Calculated properties

monoclinic KMg3Pd(AsO4)3 (C2/c)
functional: r2SCAN
volume: 12.2 Å³/atom

triclinic Ag2CuMgCl6 (P1)
functional: r2SCAN
volume: 21.5 Å³/atom

monoclinic PbMgSn2Br8 (P2/m)
functional: r2SCAN+rVV10
volume: 32.6 Å³/atom

orthorhombic Co3Si (Cmcm)
functional: r2SCAN
volume: 10.5 Å³/atom

monoclinic TbTaO4 (C2/c)
functional: r2SCAN
volume: 12.4 Å³/atom

triclinic C6H18Cl2N2O2 (P-1)
functional: r2SCAN+rVV10
volume: 8.6 Å³/atom
measured: volume = 9.00 Å³/atom (293 K, diffraction)

orthorhombic YFe2CmO6 (Pmc2_1)
functional: r2SCAN+U
volume: 11.6 Å³/atom

CaLaMg2Au4 (P4/mmm)
functional: r2SCAN
volume: 21.9 Å³/atom

FeRu4Ir3 (Pmn21)
functional: r2SCAN
volume: 13.6 Å³/atom

MgMnVF6 (P42nm)
functional: r2SCAN+U
volume: 12.2 Å³/atom

tetragonal CrRu2Ir (P4/mmm)
functional: r2SCAN
volume: 13.7 Å³/atom

tetragonal La2Pt3Ga4Sn (P-4m2)
functional: r2SCAN
volume: 20.4 Å³/atom

cubic RbKTe (F-43m)
functional: r2SCAN+rVV10
volume: 47.9 Å³/atom

tetragonal Cs2KVOF5 (I4mm)
functional: r2SCAN+U
volume: 18.3 Å³/atom

A15 Nb3Pt (Pm-3n)
functional: r2SCAN
volume: 17.3 Å³/atom
measured: volume = 16.96 Å³/atom (diffraction)

tetragonal FeThF6 (I4/mmm)
functional: r2SCAN+U
volume: 20.0 Å³/atom

triclinic C16H14F3NO3 (P-1)
functional: r2SCAN+rVV10
volume: 9.2 Å³/atom

orthorhombic Ca2Pd3As5 (Ibam)
functional: r2SCAN
volume: 19.8 Å³/atom

hexagonal BaRh3Si2 (P6/mmm)
functional: r2SCAN
volume: 17.4 Å³/atom

orthorhombic Ca2Pt3Ge5 (Cmc2_1)
functional: r2SCAN
volume: 18.3 Å³/atom

tetragonal ZrSiAs (P4/nmm)
functional: r2SCAN
volume: 18.2 Å³/atom

Rb2Ti2O5 (C2/m)
functional: r2SCAN
volume: 16.6 Å³/atom

monoclinic TaP2O7 (P2_1)
functional: r2SCAN
volume: 14.0 Å³/atom

trigonal Tl2TcF6 (P-3m1)
functional: r2SCAN
volume: 16.5 Å³/atom